compound	space group	case	theory	calculated minimum direct band gap [eV]	expt.
In₂GaAlO₆	R3	at 5 GPa	r2SCAN	3.051	-
ordered Zr₀.₅Ti₀.₅O₂	P4̄m2	-	PBE	2.458	Zr0.5Ti0.5O2 (alloy, Pbcn): band gap = 3.65 eV (diffuse reflectance at room temperature)
ordered Hg₀.₅Zn₀.₅S	P3m1	-0.5% biaxial strain in the (10-10) plane	TASK	1.691	-
ZnTe	F-43m	+1% biaxial strain in the (001) plane	GW (G0W0 from PBE)	1.847	unstrained ZnTe (F-43m): band gap = 2.26 eV
ordered Mg₀.₂₅Zn₀.₇₅O	P3m1	+2.4% biaxial strain in the (11-20) plane	GW (G0W0 from PBEsol)	2.330	Mg0.25Zn0.75O (alloy, P63mc): band gap = 3.83 eV (film, optical absorption)
tungsten disulphide (WS₂)	P6₃/mmc	+2.4% biaxial strain in the (0001) plane	PBE+D3(BJ)	1.534	unstrained WS2 (P63/mmc): smallest direct gap = 1.97 eV (spectroscopic ellipsometry)
MgZn₂O₃	P3m1	P3m1 order with 17% unlike pairs	HSE06@PBE	2.888	MgZn2O3 (alloy, P63mc): band gap = 3.99 eV (film, optical transmission)
ordered Sc₀.₅In₀.₅N	R3̄m	+1.5% biaxial strain in the (0001) plane	PBE	2.333	-